AgCsO (space group I4/mmm) by DFT (PBE) => minimum optical phonon frequency ω_min at the Γ point (imaginary modes negative) 35.23 cm⁻¹
wurtzite HgTe, under biaxial strain of -1.2% in the (11-20) plane by SevenNet-l3i5 (machine-learned potential) => minimum optical phonon frequency ω_min at the Γ point (imaginary modes negative) 19.04 cm⁻¹
W2MoSi6 (space group C222), -3.6% biaxial strain in the (010) plane by DFT-LDA => minimum optical phonon frequency ω_min at the Γ point (imaginary modes negative) 161.6 cm⁻¹
CaWO4 (space group I41/a) by PET-OMAD-S+D3(BJ) (machine-learned potential) => minimum optical phonon frequency ω_min at the Γ point (imaginary modes negative) 70.27 cm⁻¹
hexagonal InN, (10-10) biaxial strain, ε∥ = -2.25%, ε⊥ = 0 by GFN1-xTB (tight binding) => minimum optical phonon frequency ω_min at the Γ point (imaginary modes negative) 65.17 cm⁻¹
Zr5Al2C3 (space group R-3m) by DFT (PBEsol) => minimum optical phonon frequency ω_min at the Γ point (imaginary modes negative) 61.32 cm⁻¹
Ag2AuPtLu4 (space group R-3m) by PET-OMAD-S (machine-learned potential) => minimum optical phonon frequency ω_min at the Γ point (imaginary modes negative) 42.72 cm⁻¹
ordered AlTe0.5Se0.25S0.25 (space group P3m1) by PBE+D3(BJ) => minimum optical phonon frequency ω_min at the Γ point (imaginary modes negative) 21.44 cm⁻¹
CuSe (space group P4/nmm), under biaxial strain of +2.4% in the (001) plane by DFT-LDA => minimum optical phonon frequency ω_min at the Γ point (imaginary modes negative) 93.56 cm⁻¹
WS2, 2D sheet, +1% in-plane biaxial strain by PET-MAD-S 1.6 (machine-learned potential) => minimum optical phonon frequency ω_min at the Γ point (imaginary modes negative) 257.6 cm⁻¹
C, sheet, -3% uniaxial strain along a shortest lattice vector by PET-MAD-S 1.6 (machine-learned potential) => minimum optical phonon frequency ω_min at the Γ point (imaginary modes negative) 796.0 cm⁻¹
GaSe, 2D sheet, +2% in-plane biaxial strain by DFT (PBEsol) => minimum optical phonon frequency ω_min at the Γ point (imaginary modes negative) 53.32 cm⁻¹
hexagonal-diamond Ge (space group P63/mmc), +1.5% shear, axes [1-100] and [0001] by Tersoff (force field) => minimum optical phonon frequency ω_min at the Γ point (imaginary modes negative) 110.5 cm⁻¹
VGaC2 (space group P63mc) by PET-OMat-S (machine-learned potential) => minimum optical phonon frequency ω_min at the Γ point (imaginary modes negative) 69.81 cm⁻¹
Al2O2Se (space group I4/mmm) by SevenNet-0 (machine-learned potential) => minimum optical phonon frequency ω_min at the Γ point (imaginary modes negative) -136.3 cm⁻¹
NiCo2Cu (space group P-6m2) by PET-OMat-S (machine-learned potential) => minimum optical phonon frequency ω_min at the Γ point (imaginary modes negative) 87.94 cm⁻¹
B1 GeC, (001) biaxial strain, ε∥ = +3%, ε⊥ = 0 by DFT-LDA => minimum optical phonon frequency ω_min at the Γ point (imaginary modes negative) -158.8 cm⁻¹
ordered Sn0.25Si0.75O2 (space group C2) by DFT (PBE) => minimum optical phonon frequency ω_min at the Γ point (imaginary modes negative) 69.80 cm⁻¹
TaLuO4 (space group I-4m2) by DFT (PBEsol) => minimum optical phonon frequency ω_min at the Γ point (imaginary modes negative) 39.86 cm⁻¹, relative permittivity εr (electronic contribution, averaged over directions) 4.558, orientationally averaged refractive index in the long-wavelength limit 2.135, double refraction (ne − no) -0.104 [measured: TaLuO4 (M'-type fergusonite, P2/a, P2/c): electronic permittivity = 4.18 (ceramic, 300 K, infrared reflectivity fit)]
rutile-type RuO2, external pressure of 6 GPa by WC => minimum optical phonon frequency ω_min at the Γ point (imaginary modes negative) 155.0 cm⁻¹
NbO2 (space group I41/amd) by DFT (PBE) => minimum optical phonon frequency ω_min at the Γ point (imaginary modes negative) 167.4 cm⁻¹
rutile GeO2, -1.6% uniaxial strain parallel to [100] by DFT (PBEsol) => minimum optical phonon frequency ω_min at the Γ point (imaginary modes negative) 146.0 cm⁻¹
Cu3Ni3LiGe (space group Amm2) by MACE-MPA-0 (machine-learned potential) => minimum optical phonon frequency ω_min at the Γ point (imaginary modes negative) 90.11 cm⁻¹
CuPt-ordered Ga0.5Al0.5As, external pressure of 0.5 GPa by r2SCAN meta-GGA => minimum optical phonon frequency ω_min at the Γ point (imaginary modes negative) 68.93 cm⁻¹